Computed values

When vanadium substituting for molybdenum (6-fold site) in WMo₉Ge₆ (C2) (1/18 substitution) is calculated with MS0 (remark: doubtful: it includes the strain energy of another functional's geometry), the substitution energy is -0.86 eV.
We ran r2SCAN on NaGa₅S₉ (P1) (dopants on nearby sites) and found that its pair interaction energy (negative = attractive) is 0.593 eV.
When NbAu₂ (001) (I4/mmm) (18.1 Å thick) is calculated with PBEsol, the surface energy σ is 1.27 J m-2.
We ran r2SCAN on alpha-FeSi₂ and found that its average DOS within approximately ±0.4 eV of the Fermi level is 0.383 states/eV per atom.
When Sm₆O₆TeS₂ (P3̄1m) is calculated with SevenNet-0 (machine-learned potential), the ΔHf is -3.03 eV atom⁻¹.
We ran optB88-vdW on Ti₂WMoS₈ (Imm2) (remark: doubtful: the average over energy may be far from the value at the Fermi level itself, and can even change the other way) and found that its average DOS within approximately ±0.4 eV of the Fermi level is 0.284 states/eV per atom.
We ran HSE06 on Mg₂GeSiAs₄ (I4̄) and found that its volume is 24.0 Å³ per atom.
We ran HSE06 on a neutral B interstitial in Pt3CuAl6 (P3m1) (40-atom cell) and found that its average DOS within approximately ±0.4 eV of the Fermi level is 0.151 states/eV per atom.
When USiSe (100) (I4/mmm) (7.7 Å thick) is calculated with MS-B86bl (remark: doubtful: it includes the strain energy of another functional's geometry), the surface energy σ is 1.20 J m-2.
We ran SevenNet-l3i5 (machine-learned potential) on La₃NPSb (P2₁/m) (remark: without LO-TO splitting) and found that its highest phonon wavenumber at q = 0 (without LO–TO splitting) is 514 cm^-1.
We ran BEEF-vdW on KBS₂ (101̄1) (R3̄c) (10.7 Å thick) and found that its calculated band gap is 2.51 eV.
When full-Heusler FeCo₂In is calculated with r2SCAN, the lattice parameter a is 5.946 Å, the density is 9.118 g/cc, the average nearest-neighbor distance ⟨dNN⟩ is 2.575 Å and the In–neighbour distance averaged over the 8 closest atoms is 2.575 Å. Experimentally, it has a = 5.716 Å (diffraction).
We ran PBEsol on CoPt₅ (010) (Cmmm) (17.4 Å thick) and found that its work function φ is 5.63 eV.
When CaZn (110) (Pm3̄m) (20.4 Å thick) is calculated with r2SCAN, the surface energy σ is 0.71 J m-2.
When the (11-20) surface of LaNiGe (P63/mmc) (6.2 Å film) is calculated with r2SCAN, the average nearest-neighbor distance ⟨dNN⟩ is 2.572 Å, the film thickness measured between the outermost atomic centers is 4.174 Å and the minimum nearest-neighbour distance is 2.305 Å.
When antimony substituting for tin (SbSn) in Pb₅Sn₂Se₇ (P1̄) (1/4 substitution) is calculated with PBEsol, the lattice parameter a is 6.061 Å, the unit-cell parameter b is 7.425 Å, the lattice parameter c is 9.578 Å, the mean distance between the dopant and its 6 nearest neighbours is 2.927 Å and the change in average atomic volume is 0.172 %.
We ran MS-B86bl on Cu substituting for Mg (site 1 of 3) in Mg3Sc2SiO8 (Cm) (1 in 6) and found that its net μ_spin per cell is 0.999 Bohr magnetons and its maximum spin magnetic moment on a single atom is 0.669 Bohr magnetons.
When Y₅PdIn₄ (101) (P4/mmm) (13.8 Å thick) is calculated with r2SCAN, the average DOS within approximately ±0.2 eV of the Fermi level is 0.740 states/eV per atom.
When MgCu₂Zn₃O₆ (P31m) is calculated with r2SCAN, the magnetization M is 0.17 Bohr magnetons per atom.
When YTi₂Co₃ (P4/mmm) is calculated with r2SCAN+rVV10, the calculated band gap is 0.00 eV.
We ran r2SCAN on a neutral antimony-on-germanium antisite defect (SbGe) (6-fold site) in GeBiSbTe₄ (P2) (28-atom supercell) and found that its calculated energy gap between occupied and unoccupied states is 0.000 eV.
When CaSb (101̄0) (P6₃/mmc) (12.3 Å thick) is calculated with PBEsol (remark: doubtful: the cells may differ in a second way, such as a distortion that only some of them made, so their differences needn't come from the stated change), the surface energy σ is 0.51 J m-2.
When a 2D sheet of WMoSSe₃ (P2₁/m) (number of layers: 2) is calculated with HSE06+D3, the average nearest-neighbor distance ⟨dNN⟩ is 2.447 Å, the distance between the outermost atomic planes is 9.826 Å and the average spacing between neighboring layers is 6.498 Å.
We ran r2SCAN on antimony substituting for tellurium (SbTe) (site 5 of 5) in Be₃Zn₃SeTe₅ (P3m1) (1/15 substitution) and found that its substitution energy is 1.44 eV.